DFT results

vacancy-ordered double perovskite rubidium hexachloroplatinate (Fm-3m, no. 225) was studied in DFT-PBEsol, where its computed energy gap equals 1.8 eV.
orthorhombic VPd2 (Immm, no. 71) was studied in DFT-PBEsol, where its compression modulus equals 223 GPa.
Within PET-MAD-S 1.6 (machine-learned potential), beta-tin (I41/amd, no. 141) (at 3 GPa) is found to have a volume of 26 Å^3/atom. In experiments on Sn (I41/amd) at ambient pressure, the volume is 27.05 Å³/atom (diffraction).
cubic tungsten (W) (Im-3m, no. 229) (under biaxial strain of +2% in the (111) plane, other dimensions fixed) was studied in DFT (r2SCAN), where its phonon-limited basal-plane resistivity at 300 K equals 6.183 μΩ-cm, its ρph(300 K) along c equals 5.920 μΩ-cm, its λep equals 0.271 and its electronic mean free path at T = 300 K equals 17.37 nm. Experiment gives unstrained W (Im-3m) a resistivity of 5.5 μΩ cm (293 K) and an electron–phonon coupling constant of 0.28 (by McMillan's formula). Experiment gives unstrained W (body-centered cubic, Im-3m) a resistivity of 5.5 μΩ cm.
Ti3HfCN3 (P4mm) was studied in SevenNet-l3i5 (machine-learned potential), where its E_f equals -1.6 eV atom⁻¹.
antifluorite lithium sulfide (Fm-3m, no. 225) (at 10 GPa) was studied in PET-OMAD-S (machine-learned potential), where its Hill shear modulus equals 48.21 GPa, its Young's modulus E in the Hill approximation equals 121.8 GPa, its stiffness matrix element C11 equals 141.9 GPa, its stiffness matrix element C12 equals 57.39 GPa, its stiffness matrix element C44 equals 52.64 GPa and its Hill-averaged Poisson ratio equals 0.263.
Within PET-OMAD-S (machine-learned potential), tetragonal Ta2RuCu (P4mm, no. 99) (remark: without LO-TO splitting) is found to have a highest-frequency Γ mode without LO–TO splitting of 216 cm⁻¹.
Within WC, SnP3 (R-3m) is found to have a density of electronic states g(E) within roughly 0.2 eV on either side of the Fermi level of 0.233 states/eV per atom.
kotulskite (PdTe) (P63/mmc) was studied in DFT (LDA), where its minimum optical phonon frequency ω_min at the Γ point (imaginary modes negative) equals 79.43 cm⁻¹.
Within DFT-PBE, trigonal HfSiC2 (P3m1, no. 156) is found to have a hole effective mass (harmonic mean over directions) of 0.926 mₑ.
Within PBE+D3(BJ), trigonal SrGaSiH (P3m1, no. 156) (under biaxial strain of +2% in the (0001) plane, other dimensions fixed) (remark: doubtful: the gap is so narrow that the bands may be inverted) is found to have an electron band mass of 0.26 mₑ.
brucite MgH2O2 was studied in DFT-PBE, where its hole effective mass (harmonic mean over directions) equals 1.285 mₑ.
YGa2 (P6/mmm) was studied in MS2, where its density of electronic states g(E) within roughly 0.2 eV on either side of the Fermi level equals 0.398 states/eV per atom and its ⟨vF⟩ equals 6.650 10⁵ m/s.
tetragonal In2AlP3 (I-4m2, no. 119) was studied in r2SCAN+D3(BJ), where its E_f equals -0.5 eV atom⁻¹.
Within revPBE, tetragonal TaMo3 (P4/mmm, no. 123) (lattice fixed to that of WMo3) (remark: doubtful) is found to have a density of electronic states g(E) within roughly 0.2 eV on either side of the Fermi level of 0.508 states/eV per atom.
Within DFT (r2SCAN), orthorhombic IrCu (Pmmn, no. 59) is found to have an E_f of 0.1 eV atom⁻¹.
CaF2-type cobalt disilicide (uniaxial [110] strain of +2%) was studied in DFT (r2SCAN), where its volume equals 13 Å^3/atom. In experiments on unstrained CoSi2 (Fm-3m), the volume is 12.87 Å³/atom (diffraction).
Within DFT-PBEsol, Sc3PbC (Pm-3m) (remark: without LO-TO splitting) is found to have a highest-frequency Γ mode without LO–TO splitting of 503 cm⁻¹.
Within HSE06@PBE, rhombohedral zinc carbonate (ZnCO3) (R-3c, no. 167) (lattice fixed to that of CdCO3) is found to have a computed direct gap Eg,dir of 5.111 eV.
Within DFT-PBEsol, 211 MAX phase Ti2AlC ((0001) biaxial strain, ε = +1.5%) is found to have a strain perpendicular to the (0001) plane of -0.659 %.
Within DFT-PBEsol, anti-CdI2-type silver subfluoride is found to have a room-temperature resistivity of 14 μΩ-cm. Experiment gives it a resistivity of 90.9 μΩ cm (in the basal plane, 295 K, conductivity, along metallic layers).
rhombohedral K4ZnAsP (R3m, no. 160) was studied in DFT-PBE, where its electron band mass equals 0.25 mₑ.
Within DFT (LDA), cubic BaF2 (Fm-3m) (+3% uniaxial strain along [110]) (remark: doubtful) is found to have a hole effective mass (harmonic mean over directions) of 3.275 mₑ.
B1 barium sulfide was studied in GLLB-SC, where its electron band mass equals 0.47 mₑ.
Na (Im-3m) (at 2 GPa) was studied in PET-OMAD-S (machine-learned potential), where its volume equals 30 Å^3/atom. Experiment gives Na (Im-3m) at ambient pressure a volume of 37.71 Å³/atom (5 K, diffraction).
Within DFT (r2SCAN), HfTiCN (P4/mmm) is found to have an elastic-constant Debye temperature TD of 682.0 K.
trigonal TaMo2CN2 (P3m1, no. 156) was studied in PET-MAD-S 1.6 (machine-learned potential), where its Hill shear modulus equals 161.8 GPa, its Young's modulus E in the Hill approximation equals 404.0 GPa, its stiffness matrix element C11 equals 472.1 GPa, its stiffness matrix element C12 equals 167.5 GPa, its stiffness matrix element C13 equals 134.0 GPa and its stiffness matrix element C33 equals 600.9 GPa.
Within DFT (r2SCAN), hexagonal Ti2Li (P63/mmc, no. 194) (remark: doubtful: it relaxed to a cell whose proportions differ from the given one's by over 8%) is found to have a total magnetic moment per atom of 1.0 μB/atom.
trigonal AlBNP (P3m1, no. 156) (uniaxial [11-20] strain of -0.5%) was studied in PET-OMat-S (machine-learned potential), where its strain energy per atom equals 0.327 meV atom⁻¹ and its uniaxial normal stress (compression negative) equals -1.711 GPa.
Be3HgTe4 (P-43m) was studied in DFT-PBEsol, where its polycrystalline transverse sound velocity equals 2.148 km s⁻¹ and its elastic-constant Debye temperature TD equals 243.8 K.
Within DFT-PBEsol, trigonal CaAl2Ge2 (P-3m1, no. 164) (remark: doubtful) is found to have a room-temperature resistivity of 53 μΩ-cm.
fluorite-type scandium dihydride was studied in WC, where its density of electronic states g(E) within roughly 0.2 eV on either side of the Fermi level equals 0.235 states/eV per atom and its ⟨vF⟩ equals 5.602 10⁵ m/s.